Calculated properties

| Compound | Symmetry | System | Functional | Remark | Result | measured |
|---|---|---|---|---|---|---|
| Sr2ZnAs2 | Cmc2_1, no. 36 | electron carriers | r2SCAN+SOC | The undoped crystal's own electrons and holes change the coefficient by 10 μV/K or more up to 10¹⁸ per cm³ at 900 K, and the second set's often at heavier doping and lower temperature too. Those values hang on the gap, and on giving electrons and holes the same relaxation time. r2SCAN usually makes a gap too narrow. HSE06 gives these bands a gap of 1.12 eV | thermopower S with 1e+18 carriers/cm³ at 900 K -461 uV/K; thermopower S with 1e+19 carriers/cm³ at 900 K -287 uV/K; thermopower S with 1e+20 carriers/cm³ at 900 K -154 uV/K | - |
| UMo5O16 | P2 | - | r2SCAN+U | without LO-TO splitting | maximum zone-center phonon frequency (no LO-TO splitting) 913 1/cm | - |
| CuScSnS4 | Imma, no. 74 | - | r2SCAN | - | root-mean-square displacement of Cu along one axis at 298 K 0.116 Å; root-mean-square displacement of Sc along one axis at 298 K 0.096 Å; root-mean-square displacement of Sn along one axis at 298 K 0.091 Å; root-mean-square displacement of S along one axis at 298 K 0.089 Å | - |
| L12 LaPb3 | Pm-3m | - | r2SCAN | - | atomic volume 30.3 Å³/atom | volume 29.52 Å³/atom (diffraction) |